Formula	Symmetry	Case	Functional	Remark	Calculated energy gap [eV]	measured
LaCuCdAs2	P3m1	-	vdW-DF2	-	0.27	-
HfTi2SSe5	P3m1	-	HSE06+D3(BJ)	doubtful	0.40	-
Nb7Ni	I4/mmm	-	GGA-PBEsol	-	0.00	-
BiTeSe3	P21/m	pressurized to 1 GPa	r²SCAN	-	0.00	-
niobium monosulfide	P-6m2	+1.5% [1-100] uniaxial strain, lateral dimensions fixed	PBEsol+DMFT	-	0.00	-
La4CuIn3	P4/mmm	-	r²SCAN	-	0.00	-
AcOH	R-3m	-	HSE	-	4.44	-
C12H8AuN5O3	C2	-	HSE06+D3	-	2.75	-
Mg2Cu3SbO6	R-3c	-2.4% biaxial strain in the (10-10) plane	N12-SX	-	2.72	-
U3O8	Cmcm	-	PBEsol+U+SOC	-	1.67	U3O8 (Amm2): band gap 1.89 eV (film, UV-vis spectroscopy)
CaHgGe	P4/nmm	-	LDA	-	0.00	-
Co2NiCu3Sn2	Pm	+1% uniaxial strain along [001]	LDA	-	0.00	-
ordered Zn0.375Hg0.625Se0.5Te0.5	P3m1	Cm site ordering, fraction of unlike pairs = 50%	HSE	-	0.34	-
TaFe2B	Cmcm	-	GGA-PBEsol	-	0.00	-
K2CaH4	I4/mmm	-	DD-PBE0	-	5.95	-
Sn2PtS3Se3	P3m1	-1% uniaxial deformation along [1-100]	TPSSh	-	0.87	-